Simulation summary

* ordered Na$_{0.5}$Li$_{0.5}$Cl (space group R$\bar{3}$m): PET-OMAD-S (machine-learned potential) volume 19.1 Å³/atom
* rock salt zirconium(IV) carbide: AM05 volume 12.7 Å³/atom [expt.: volume 12.98 Å³/atom (298 K, diffraction)]
* Ga4BiSb3 (space group I4mm): PBE (remark: doubtful) volume 26.6 Å³/atom
* β-tin elemental silicon: PBE volume 15.4 Å³/atom [expt.: Si (Fd-3m): volume 20.02 Å³/atom (300 K, diffraction)]
* Ga4Sb3As (space group P-43m): PET-OMat-S (machine-learned potential) volume 28.4 Å³/atom
* D022 titanium trialuminide: MACE-MPA-0 (machine-learned potential) volume 15.6 Å³/atom
* Mo$_{3}$NaSe$_{3}$ (space group P6$_{3}$/m): PBE volume 21.7 Å³/atom
* rock salt aluminium nitride: SCAN volume 8.2 Å³/atom [expt.: AlN (P63mc): volume 10.43 Å³/atom (diffraction)]
* Al$_{4}$AsP$_{3}$O$_{16}$ (space group I$\bar{4}$): MACE-MPA-0 (machine-learned potential) volume 16.6 Å³/atom
* InScSe$_{3}$ (space group P3m1): r2SCAN+D3(BJ) volume 26.6 Å³/atom
* Sn$_{2}$TiS$_{6}$ (space group C2/m): PET-MAD-S 1.6+D3(BJ) (machine-learned potential) volume 21.8 Å³/atom
* Ga$_{3}$Zr (space group I4/mmm): LDA volume 16.5 Å³/atom [expt.: volume 17.21 Å³/atom (diffraction)]